Calculated properties

[PBE] NaCl-type dysprosium arsenide: heat of formation = -1.54 eV/atom [observed: formation enthalpy = -78.1 kcal/mol (NaCl structure)]
[r²SCAN+rVV10] arsenic pentoxide (As₂O₅) (P2₁2₁2₁, no. 19): heat of formation = -1.26 eV/atom [observed: formation enthalpy = -221.1 kcal/mol (298 K)]
[QSGW] antimony telluroiodide (SbTeI) (C2/m, no. 12), geometry optimized at the r²SCAN+rVV10 level: calculated energy band gap = 1.57 eV [observed: SbTeI (phase not stated): optical gap = 1.25 eV (along c, light polarised E parallel to c)]
[r²SCAN+D4] eta′-Cu₆Sn₅: elastic modulus C33 = 154 GPa, elastic modulus C44 = 39.1 GPa, elastic modulus C66 = 43.8 GPa
[PBEsol] GdScO3 (Pnma): heat of formation = -3.60 eV/atom
[BLYP] B1 lanthanum monosulfide: polycrystalline shear modulus G = 36.0 GPa, orientation-averaged Young's modulus = 92.3 GPa, isotropic transverse contraction ratio = 0.283, elastic modulus C11 = 162 GPa, elastic modulus C12 = 25.3 GPa, elastic modulus C13 = 25.3 GPa
[revTPSS] hcp Hf (P63/mmc): elastic modulus C33 = 212 GPa, elastic modulus C44 = 55.2 GPa, elastic modulus C66 = 59.7 GPa [observed: C33 = 196.9 GPa (single crystal, 300 K), C44 = 55.7 GPa (hexagonal, single crystal, 293 K), C66 = 52 GPa (single crystal, 298 K)]
[r²SCAN+D4] 2H-SnS2 (P-3m1): polycrystalline shear modulus G = 21.6 GPa, orientation-averaged Young's modulus = 53.5 GPa, isotropic transverse contraction ratio = 0.236, elastic modulus C11 = 134 GPa, elastic modulus C12 = 35.0 GPa, elastic modulus C13 = 9.8 GPa
[PBEsol] Cs₃Nb₂AsSe₁₁ (Cc, no. 9): cell volume per atom = 30.8 A^3/atom [observed: volume = 31.08 Å³/atom (diffraction)]
[SCAN] antifluorite lithium telluride (Fm-3m, no. 225): calculated energy band gap = 2.91 eV
[PBEsol with its own U and V] B20 MnSi (P213), on the r2SCAN structure (remark: with U alone): calculated energy band gap = 0.00 eV [observed: band gap = 0 eV (a metal, no gap)]
[PBE0] dysprosium vanadate (DyVO₄) (I4₁/amd, no. 141) (remark: 4f levels left out): calculated energy band gap = 5.36 eV [observed: optical gap = 3.72 eV (roughly, at an unstated temperature, by diffuse reflectance, on a polycrystal)]
[r²SCAN0] rock-salt lithium hydride (remark: of the electrons alone, at long wavelengths): n = 1.92, birefringence magnitude = 0.000 [observed: refractive index = 1.9847 (at 589.2 nm, 298 K, prism refraction)]
[G0W0 and the Bethe-Salpeter equation, for the lowest exciton, which may be dark or indirect] Ba₄Ge₃S₉Cl₂ (P6₃, no. 173), geometry optimized at the r²SCAN+rVV10 level: calculated Eg,opt = 3.92 eV [observed: band gap = 2.91 eV (hexagonal)]
[revPBE+D3] helvine (Be₃Mn₄Si₃O₁₂S) (remark: D3 may have made this false): Mn spin moment = 3.92 Bohr magnetons
[G0W0@r²SCAN with spin-orbit coupling] pyrite-type manganese diselenide (Pa-3, no. 205), structure from r2SCAN relaxation: calculated energy band gap = 1.40 eV
[vdW-DF2] skutterudite CeRu₄P₁₂: Ce spin moment = 0.00 Bohr magnetons
[r²SCAN+D4] RbClO3 (R3m) (remark: the highest of several in any direction): LO phonon frequency at Γ = 1023 1/cm
[SCAN] titanium dibromide (TiBr₂) (P-3m1, no. 164) (remark: in its own antiferromagnetic order): magnetic moment per atom = 0.00 Bohr magnetons per atom
[BEEF-vdW] cubic zirconium carbide: polycrystalline shear modulus G = 162 GPa, orientation-averaged Young's modulus = 392 GPa, isotropic transverse contraction ratio = 0.205, elastic modulus C11 = 463 GPa, elastic modulus C12 = 101 GPa, elastic modulus C13 = 101 GPa [observed: shear modulus = 170 GPa (cubic, 293 K, polycrystal average from single-crystal data), Young's modulus = 400 GPa (298 K), Poisson's ratio = 0.191, C11 = 472 GPa (rock salt, single crystal), C12 = 98.7 GPa (single crystal, 298 K, carbon-deficient, ZrC0.89 to ZrC0.94)]
[QSGW with the vertex] zirconium silicate (ZrSiO₄) (I4₁/amd, no. 141), structure from r2SCAN relaxation: calculated minimum direct energy gap = 8.42 eV
[BEEF-vdW] kagome Fe₃Sn₂ (R-3m, no. 166): cell volume per atom = 16.6 A^3/atom
[G0W0@r²SCAN+U] wolframite nickel tungstate, at the r2SCAN+U geometry: calculated energy band gap = 4.15 eV [observed: band gap = 2.97 eV (wolframite)]
[AM05] silver tungstate (Ag₂WO₄) (Pnn2, no. 34): cell volume per atom = 13.5 A^3/atom
[PBE] rock-salt lithium chloride (Fm-3m, no. 225): high-frequency dielectric constant = 2.94 [observed: electronic permittivity = 2.75]
[PBE+D3] rock-salt europium sulfide (Fm-3m, no. 225): cell volume per atom = 23.9 A^3/atom [observed: volume = 26.58 Å³/atom (diffraction)]
[r²SCAN with independent particles and G0W0's gap, at long wavelengths] rutile zinc fluoride, structure from r2SCAN relaxation: n = 1.46, birefringence magnitude = 0.0216 [observed: refractive index = 1.497 (rutile, single crystal)]
[RPBE] LaIr₃ (R-3m, no. 166): heat of formation = -0.52 eV/atom
[LAK] ZnSc₂S₄ (Fd-3m, no. 227), structure from r2SCAN relaxation: calculated minimum direct energy gap = 1.26 eV [observed: band gap = 2.1 eV (spinel)]
[r2SCAN] silver pyrovanadate (Ag₄V₂O₇) (Pbca, no. 61): heat of formation = -1.47 eV/atom
[HSEsol] NaB₁₅ (Imma, no. 74): cell volume per atom = 7.8 A^3/atom [observed: volume = 7.92 Å³/atom (diffraction)]
[r²SCAN with independent particles and HSE06's gap, where absorption reaches 1 per μm] NdScO3 (Pnma), on the r2SCAN structure (remark: 4f levels left out): calculated Eg,opt = 6.22 eV [observed: NdScO3 (Pnma): band gap = 5.52 eV (film, ellipsometry)]